DFT results

| Crystal | Symmetry | Case | experiment | Functional | Remark | Calculated bandgap energy [eV] |
|---|---|---|---|---|---|---|
| HfZrAl₂ | Amm2 | - | - | HSE06 hybrid DFT | - | 0.00 |
| Sr₃SnS₄ | Pmm2 | at 6 GPa | - | GLLB-SC | - | 0.93 |
| CoB | Cmcm | - | CoB (Pnma): band gap 0 eV (a metal, no gap) | r2SCAN+rVV10 | - | 0.00 |
| CaOsRuO₆ | P312 | - | - | HSE06 hybrid DFT | doubtful | 1.42 |
| CaMg₇O₈ | P3m1 | - | - | GW (G0W0@HSE06) | - | 6.16 |
| LaInAlGe₂ | P3m1 | - | - | HSE06 hybrid DFT | - | 0.00 |
| HfTiS₄ | P3̄m1 | - | - | HSE06+D3(BJ) | - | 1.12 |
| CsLuSe₂ | P6₃/mmc | - | - | rMS-RPBEl | - | 2.28 |
| BeCd3Te3Se | R3m | - | - | PBEsol0 | - | 2.39 |
| Sn₂AlNbO₆ | Pmm2 | on the lattice of Pb2AlNbO6 | - | HSE12 | - | 2.59 |
| SrCaBr₄ | Cmmm | - | - | HSE06 hybrid DFT | - | 5.48 |
| Pt₇Ni₂ | P3̄1m | +2.4% biaxial strain in the (11-20) plane | - | PBEsol+SOC | - | 0.00 |
| Cu₃PtGa₄ | P4/mmm | - | - | HSE06 hybrid DFT | - | 0.00 |
| CuZn₂GaTe₄ | I4̄2m | on the lattice of CuCd2GaTe4 | - | HSE06 hybrid DFT | - | 1.20 |
| TaNbN | P3̄m1 | - | - | HSE06 hybrid DFT | - | 0.00 |
| LaScO₄ | Cm | - | - | LC-ωPBE+SOC | - | 10.67 |
| TaAg2Cu3 | P4mm | at 8 GPa | - | HSE06 hybrid DFT | - | 0.00 |
| ZrAl3-type Pd₃In | - | +2% biaxial strain in the (100) plane | - | HSE06 hybrid DFT | - | 0.00 |
| Pb₂CdS₂Se | Cm | +1% biaxial strain in the (001) plane | - | SCAN | - | 1.03 |
| CaF₂ | Fm3̄m | +3% biaxial strain in the (110) plane | unstrained CaF2 (Fm-3m): optical gap 11.11 eV (single crystal, synchrotron normal-incidence reflectance) | HSE06 hybrid DFT | - | 9.11 |
| Mg6GaSn | P4/mmm | - | - | DFT-LDA | - | 0.00 |
| RbLiSnCl₆ | P312 | -1.6% biaxial strain in the (0001) plane | - | GGA-PBEsol | - | 3.00 |
| MgZn₃S₃Te | Amm2 | - | - | HSE06 hybrid DFT | - | 2.13 |
| AgMg₃Zn₂ | Amm2 | - | - | r2SCAN+D4 | - | 0.00 |
| stannite Cu₂HgSnTe₄ | - | +0.75% biaxial strain in the (001) plane | - | r2SCAN+D3(BJ)-ATM | - | 0.00 |
| BeCdZn₂S₄ | Amm2 | - | - | vdW-DF-cx | - | 1.90 |
| InGa₂N₃ | P3m1 | +2.4% biaxial strain in the (0001) plane, other dimensions held | - | HSE06 hybrid DFT | - | 1.41 |
| Cs₂Rb₂AuIBr₂ | Cmmm | - | - | r2SCAN+D3(BJ) | - | 3.74 |
| ScSi₂ | P6/mmm | on the lattice of YSi2 | - | HSE06 hybrid DFT | - | 0.00 |
| InAl₂BN₄ | P4̄2m | at 7.5 GPa | - | PBEsol+D3 | - | 2.28 |
| Ba₂LaTaSe₆ | R3̄ | - | - | GGA-PBEsol | - | 0.68 |
| TaRuRhGa | F-43m | on the lattice of ZrRuRhGa | - | HISS | - | 0.00 |